Simulation summary

r²SCAN predicts that a neutral N vacancy (next to 2 Al and 2 Ga) in GaAl3N4 (P-4m2) (32-atom cell) (remark: doubtful) has a M_tot per cell of 0.500 μ_B and a maximum site-projected spin moment of 0.019 μ_B. r²SCAN gives Zr6V5BiC2 (Cm, No. 8) (near pair) a shortest Bi–Bi distance of 3.175 Å. SevenNet-l3i5 (machine-learned potential) predicts that InB3P2As2 (Amm2, No. 38) has a ΔEf of 0.1 eV atom⁻¹. r2SCAN+D3(BJ) predicts that an isolated sheet of ordered CrTeBr0.5I0.5 (Pmm2, No. 25) (layer number N = 1) has a DOS within ~0.2 eV of EF of 0.191 states/eV per atom, a spin polarization near EF of 70.19 % and a maximum site-projected spin moment of 3.258 μ_B. r2SCAN+rVV10 predicts that CoNiInSb (P21) has an average volume per atom of 16 Å^3/atom. r²SCAN gives the (101) surface of Ti3GaC (P4/mbm) (11.8 Å film) a DOS within ~0.2 eV of EF of 0.786 states/eV per atom. vdW-DF3-opt1 gives V3Ru2(110) (P4/mmm, No. 123) (4.2 Å slab) a DOS within ~0.2 eV of EF of 1.395 states/eV per atom. HSE06 predicts that Hf2CN (R3m) has a DOS within ~0.4 eV of EF of 0.266 states/eV per atom. PBEsol gives the (100) surface of Pd2Au2Bi (P4/mbm) (14.5 Å film) an electron work function of 4.9 eV. HSE06 gives the neutral Al vacancy (site 2 of 2) in ZnAl2Se3Te (P1, No. 1) (35-atom simulation cell, with respect to the elemental phases) a defect formation enthalpy ΔHf of 4.7 eV. MS-PBEl gives W2Cr(001) (Cmcm, No. 63) (4.3 Å slab) an electron work function of 4.5 eV. r2SCAN+D3(BJ)-ATM gives K substituting for Zr in orthorhombic CaZrO3 (Pnma) (1 in 8) (remark: doubtful: it includes the strain energy of another functional's geometry) a substitution energy E_sub of 13.7 eV. rev-vdW-DF2 gives a substitutional Pb impurity at the Ti site in gamma-TiAl (P4/mmm, No. 123) (site fraction 1/16) a DOS within ~0.4 eV of EF of 0.834 states/eV per atom. PBEsol predicts that CsInBr2(001) (C2/c, No. 15) (13.3 Å slab) has a calculated band gap of 2.4 eV. MS-PBEl predicts that Sc3Pd2Ga4 (P-6) (remark: doubtful: it includes the strain energy of another functional's geometry) has a ΔEf of -0.9 eV atom⁻¹. r²SCAN predicts that Sn3P4(11-20) (R-3m, No. 166) (10.2 Å slab) has a DOS within ~0.2 eV of EF of 0.235 states/eV per atom. HISS predicts that Mg3Ga2SnO8 (Cm, No. 8) has a calculated width of the largest electronic gap close to EF of 5.114 eV and a calculated HOMO-LUMO energy gap ΔEHL of 5.114 eV. r²SCAN predicts that Ba2Fe3CuGa10 (Cm, No. 8) (remark: doubtful: it includes the strain energy of another functional's geometry) has a ΔEf of -0.2 eV atom⁻¹. r²SCAN predicts that a substitutional Ba impurity at the Sr site in SrCaGe (P31m, No. 157) (site fraction 1/9) has a lattice constant a of 8.107 Å, a cell parameter along the c axis of 4.885 Å, a ⟨d⟩ from the doped site to its 15 NNs of 3.802 Å and a relative change in volume per atom of 1.046 %. HSE06 gives La3CuO6(110) (P2/m, No. 10) (12.6 Å slab) a calculated direct band gap of 2.242 eV. r²SCAN gives TiS (P-6m2) a lattice constant a of 3.266 Å and a cell parameter along the c axis of 3.212 Å. When it is measured, a = 3.287, c = 3.21 Å (powder). PBEsol gives a substitutional Na impurity at the Mo site in scheelite-type CaMoO4 (site fraction 1/4) a calculated HOMO-LUMO energy gap ΔEHL of 0.060 eV. MACE-MPA-0 (machine-learned potential) predicts that Sn substituting for Hf in HfZrNbN3 (P-6m2) (1 in 8) has a substitution energy E_sub of 6.4 eV. r2SCAN+rVV10+SOC gives the (101) surface of Sc5Pt4Sn (P4/mmm) (12.8 Å film) (remark: doubtful: it includes the strain energy of another functional's geometry) a surface formation energy of 1.9 J/m2.